First-principles data

## SrFeSn₂Ge [I4mm, No. 107]
PET-OMat-S (machine-learned potential) results
V/N: 24 Å3/atom

## YPd5S [P4/mmm]
MACE-MPA-0 (machine-learned potential) results
V/N: 17 Å3/atom

## Na2H4InO4I [P4/nmm]
HSE06 results
V/N: 15 Å3/atom

## Co₃Cu₃Al₂ [Amm2, No. 38]
PBEsol results
V/N: 11 Å3/atom

## SrIr₂P₂ [I4/mmm, No. 139], -1.5% strain applied along the [110] axis
PET-MAD-S 1.6 (machine-learned potential) results
V/N: 19 Å3/atom

## AgBi₃S₅ [C2/m, No. 12], +1.5% biaxial strain parallel to (100)
PET-MAD-S 1.6 (machine-learned potential) results
V/N: 26 Å3/atom
experimental value: unstrained AgBi3S5 (C2/m): volume = 24.46 Å³/atom (diffraction)

## Na₃Sc₃Ga₂N₆ [P-6, No. 174], -0.8% biaxial strain parallel to (0001)
r2SCAN results
V/N: 13 Å3/atom

## hafnon (HfSiO₄), +0.75% strain applied along the [110] axis
PBEsol results
V/N: 11 Å3/atom
experimental value: unstrained HfSiO4 (I41/amd): volume = 10.73 Å³/atom (diffraction)

## ordered Sr₀.₅Ca₀.₅ZrO₃ [Pmn2₁, No. 31]
rigid-ion Morse (force field) results
V/N: 13 Å3/atom

## In [Pm-3n]
HSE06 results
V/N: 27 Å3/atom
experimental value: In (I4/mmm): volume = 26.02 Å³/atom (diffraction)

## Y6Rh2Al5ZnGe4 [Amm2]
r2SCAN results
V/N: 20 Å3/atom

## CoPd₅ [R32, No. 155]
PBEsol results
V/N: 14 Å3/atom

## CsInVCl₆ [P312, No. 149], magnetic configuration: parallel
LDA results
V/N: 30 Å3/atom

## Hg₃Cd₃SSe₅ [P3m1, No. 156]
r2SCAN results
V/N: 29 Å3/atom

## ordered In₀.₆Ga₀.₄As₀.₂Sb₀.₈ [R3m, No. 160], -0.5% biaxial strain parallel to (0001)
WC results
V/N: 31 Å3/atom

## Ca₃Ag₄In₂ [C2/m, No. 12], +1.2% strain applied along the [100] axis
SevenNet-l3i5 (machine-learned potential) results
V/N: 25 Å3/atom

## Ti4Ag3AuCd8 [I4/mmm]
MACE-MPA-0 (machine-learned potential) results
V/N: 19 Å3/atom

## Nb₅C₄N [R-3m, No. 166], at p = 2.5 GPa
HSE06 results
V/N: 11 Å3/atom

## C₅H₇N₁₁O₆ [P-1, No. 2]
rVV10 results
V/N: 10 Å3/atom
experimental value: volume = 9.97 Å³/atom (150 K, diffraction)

## Zr3S3Se2Te [P3m1]
rev-vdW-DF2 results
V/N: 24 Å3/atom

## MoS₃ [P6₃, No. 173]
r2SCAN results
V/N: 21 Å3/atom

## Sn2CdZnSe4 [I-42m]
PBEsol results
V/N: 30 Å3/atom

## AlB2-type NbB₂ [P6/mmm, No. 191], +1.2% biaxial strain parallel to (10-10)
r2SCAN results
V/N: 9 Å3/atom

## Ca₂ZnSb₂ [C2/m, No. 12]
PBEsol results
V/N: 26 Å3/atom

## C₄S₆ [P2₁/c, No. 14]
PET-OMAD-S+D3(BJ) (machine-learned potential) results
V/N: 16 Å3/atom

## Hf₂Ti₄PtSb [Pm, No. 6]
r2SCAN results
V/N: 18 Å3/atom

## HfAlIr₂ [Fm-3m, No. 225]
OFR2 results
V/N: 15 Å3/atom

## Ti₃Ta₂NbGe₄ [Amm2, No. 38], -2% biaxial strain parallel to (001)
r2SCAN results
V/N: 16 Å3/atom

## Pb₃SeOI₂ [Cm, No. 8]
HSE06 results
V/N: 36 Å3/atom

## In3Al2B2N7 [I4mm], at 9 GPa
PBEsol results
V/N: 10 Å3/atom

## Cs₂AuBi [Cmcm, No. 63]
r2SCAN results
V/N: 45 Å3/atom

## NaNbO₃ [Pm-3m, No. 221], at p = 2 GPa
HSE06 results
V/N: 12 Å3/atom
experimental value: NaNbO3 (Pm-3m) at ambient pressure: volume = 12.24 Å³/atom (diffraction)